| Formula | Symmetry | System | Theory | Remark | Result | experiment |
|---|---|---|---|---|---|---|
| FNa₂P | P3, No. 143 | uniaxial [0001] strain of -0.75% | AM05 | - | theoretical energy gap 0.00 eV | - |
| trizinc tellurate | R3, No. 146 | -3.6% (0001) biaxial strain, out-of-plane dimension fixed | DFT-PBEsol | - | hole eff. mass (directional harmonic avg.) 1.708 m₀; mean in-plane stress σ_∥ (positive = tensile) -18.62 GPa | - |
| cubic SrTiO3 | Pm-3m | - | PET-OMAD-S+D3(BJ) (machine-learned potential) | without LO-TO splitting | highest-frequency Γ mode without LO–TO splitting 543 1/cm | highest zone-centre phonon = 546.1 cm⁻¹ (cubic perovskite, single crystal, 300 K, FTIR reflectivity) |
| Bi₂CaMn | P4/nmm, No. 129 | - | PET-OMat-S (machine-learned potential) | - | cell volume per atom 27.9 Å^3/atom | volume = 28.05 Å³/atom (diffraction) |
| NbSe₄V | Cmmm, No. 65 | - | DFT-PBEsol | - | density of electronic states g(E) within roughly 0.2 eV on either side of the Fermi level 0.724 states/eV per atom; spin polarization ratio near the Fermi energy 14.84 %; maximum local spin moment 0.347 Bohr magnetons | - |
| 15R-zinc monosulfide | R3m, No. 160 | at 9 GPa | DFT-PBEsol | - | cell volume per atom 17.5 Å^3/atom | ZnS (15-layer polytype, R3m) at ambient pressure: volume = 19.85 Å³/atom (diffraction) |
| LiPbTiH6 | F-43m | - | DFT-PBE | without LO-TO splitting | highest-frequency Γ mode without LO–TO splitting 1606 1/cm | - |
| LaLi₃ | Fm3̄m, No. 225 | - | DFT-PBEsol | - | formation energy from the elements 0.23 eV atom⁻¹ | - |
| HfSi₈TaTi₂ | Pm, No. 6 | - | SCAN | - | density of electronic states g(E) within roughly 0.4 eV on either side of the Fermi level 0.342 states/eV per atom | - |
| Al₂CoNi | P4/mmm, No. 123 | at 3 GPa | DFT-PBEsol | - | lowest ω_opt(Γ) (< 0 if imaginary) 192.9 1/cm | - |
| Se₁₀Sn₂Ti₂W | - | two-dimensional crystal | DFT (LDA) | - | work function 5.68 eV | - |
| BrIn₂P | P6̄m2, No. 187 | - | DFT (LDA) | - | theoretical min. direct gap 0.657 eV | - |
| FeLi₂NiO₄ | I4̄m2, No. 119 | -0.8% (110) biaxial strain | DFT-PBEsol | - | strain along the (110) plane normal 0.437 % | - |
| GeBi2Te4 | - | sheet, +1.6% uniaxial strain in its plane, at right angles to a shortest lattice vector, other dimensions held | PW91 | - | CBM depth below vacuum 4.14 eV | - |
| gamma-Si3N4 | Fd-3m | - | PBE+D3(BJ) | doubtful: it includes the strain energy of another functional's geometry | formation energy from the elements -1.13 eV atom⁻¹ | formation enthalpy = -1.149 eV/atom (powder, oxide melt drop solution calorimetry) |
| Sr2TiPbO6 | P4/mmm | - | DFT (LDA) | - | theoretical energy gap 0.51 eV | - |
| ClITl₂ | Amm2, No. 38 | - | r2SCAN+rVV10 | - | formation energy from the elements -1.02 eV atom⁻¹ | - |
| Fe3Co7 | Amm2 | -1% biaxial strain in the (001) plane | SevenNet-0 (machine-learned potential) | - | strain-induced change in total energy 1.211 meV atom⁻¹; mean in-plane stress σ_∥ (positive = tensile) -1.821 GPa | - |
| D022 TiAl3 | I4/mmm | - | DFT-r2SCAN | - | density of electronic states g(E) within roughly 0.2 eV on either side of the Fermi level 0.407 states/eV per atom; Voigt–Reuss–Hill shear modulus 96.92 GPa; E_VRH 227.2 GPa; elastic stiffness c11 209.5 GPa; elastic stiffness c12 92.26 GPa; elastic stiffness c13 49.96 GPa | shear modulus = 93 GPa (tI8, polycrystal, average of single-crystal constants), Young's modulus = 215 GPa, C11 = 217.7 GPa (tetragonal, single crystal), C12 = 57.7 GPa (tetragonal, single crystal), C13 = 45.5 GPa (tetragonal, single crystal) |
| rutile germanium(IV) oxide | - | at 15 GPa | DFT-PBE | - | lowest ω_opt(Γ) (< 0 if imaginary) 119.9 1/cm; average electronic part of the relative permittivity 4.281; orientationally averaged refractive index in the long-wavelength limit 2.069; extraordinary minus ordinary refractive index 0.079 | GeO2 (P42/mnm) at ambient pressure: electronic permittivity = 4.4 (along c); GeO2 (hexagonal, P3121) at ambient pressure: size of the birefringence = 0.04; GeO2 (tetragonal, rutile, P42/mnm) at ambient pressure: refractive index = 2.05 |
| In2AsSb | Pmn21 | - | DFT-PBE | - | cell volume per atom 33.0 Å^3/atom | - |
| NaSbO3 | P4/mbm | - | DFT-PBE | - | formation energy from the elements -1.50 eV atom⁻¹ | - |
| MgO₂Zn | R3m, No. 160 | -2.4% (0001) biaxial strain | revPBE+D3 | - | cell volume per atom 12.0 Å^3/atom | - |
| BaHf₂O₆Pb | P4/mmm, No. 123 | at 5 GPa | DFT-PBE | - | effective mass of electrons 0.84 m₀ | - |